Calculated properties

## monoclinic CaYMn₂O₆ in P2₁/m
r2SCAN+U results
net magnetization: 0.70 μ_B/atom

## monoclinic Sr₃CaSiI₄ in C2/m
r2SCAN+rVV10 results
net magnetization: 0.00 μ_B/atom

## hexagonal Ca₃MnN₃H in P6₃/m
r2SCAN results
net magnetization: 0.00 μ_B/atom

## rhombohedral MnUF₆ in R-3
r2SCAN+rVV10 results
net magnetization: 0.88 μ_B/atom

## Co6Pt in R-3
r2SCAN results
net magnetization: 1.66 μ_B/atom

## triclinic Sr₂PO₃F₃ in P1
r2SCAN results
net magnetization: 0.00 μ_B/atom

## monoclinic Na₅TaO₅ in C2/c
r2SCAN+rVV10 results
net magnetization: 0.00 μ_B/atom

## orthorhombic Ni₅ZnAl₂ in Pmm2
r2SCAN results
net magnetization: 0.00 μ_B/atom

## trigonal Sb₂Te₂S in P-3m1
r2SCAN+rVV10 results
net magnetization: 0.00 μ_B/atom

## monoclinic sodium disilicate in C2
HSE06 results
net magnetization: 0.00 μ_B/atom

## Cs3As in P63/mmc
r2SCAN+rVV10 results
net magnetization: 0.00 μ_B/atom

## Mn5FeAl2 in P-4m2
r2SCAN+rVV10 results
net magnetization: 0.22 μ_B/atom

## orthorhombic manganese(II) bromide in Ibam
r2SCAN+U+rVV10 results
net magnetization: 0.00 μ_B/atom

## orthorhombic BaAg₂O₄ in Cmmm
r2SCAN+rVV10 results
net magnetization: 0.00 μ_B/atom

## hexagonal LiAgCo₂O₄ in P6₃/mmc
r2SCAN+U results
net magnetization: 0.00 μ_B/atom

## orthorhombic KCuNpS₃ in Cmcm
r2SCAN results
net magnetization: 0.50 μ_B/atom

## KNbO3 in R-3
r2SCAN results
net magnetization: 0.00 μ_B/atom

## monoclinic OsInGa₂ in P2₁/c
r2SCAN results
net magnetization: 0.00 μ_B/atom

## ZrVF6 in Fm-3m
PBEsol results
net magnetization: 0.00 μ_B/atom

## LiTlZn2Se4 in I-42m
r2SCAN+rVV10 results
net magnetization: 0.00 μ_B/atom

## cubic LiPd₂Al in Fm-3m
PBE results
net magnetization: 0.00 μ_B/atom

## Sc5RhGe3 in P63/mcm
PBE results
net magnetization: 0.00 μ_B/atom

## monoclinic bismuth manganite in C2/c
r2SCAN+U+rVV10 results
net magnetization: 0.80 μ_B/atom
measured: saturation moment per atom 0.72 μB (monoclinic distorted perovskite, ceramic, 5 K, magnetometry)

## LiCu3O3 in P4/nmm
r2SCAN results
net magnetization: 0.00 μ_B/atom

## triclinic LiAuI₄ in P-1
r2SCAN+rVV10 results
net magnetization: 0.00 μ_B/atom

## tetragonal Ir₅Pt₄Pb in P4/mmm
PBE results
net magnetization: 0.00 μ_B/atom

## orthorhombic Na₄Si₅N₈ in Pba2
r2SCAN results
net magnetization: 0.00 μ_B/atom

## orthorhombic RuTeSe in Pca2₁
r2SCAN results
net magnetization: 0.00 μ_B/atom

## monoclinic ordered W₀.₅Mo₀.₅F₃ in P2/c
r2SCAN+U results
net magnetization: 0.00 μ_B/atom

## trigonal BiPoF in P3m1
r2SCAN+rVV10 results
net magnetization: 0.00 μ_B/atom

## monoclinic CuWO₃F₂ in P2₁/m
r2SCAN results
net magnetization: 0.00 μ_B/atom

## orthorhombic lithium iron silicate in Imma
r2SCAN+U results
net magnetization: 0.00 μ_B/atom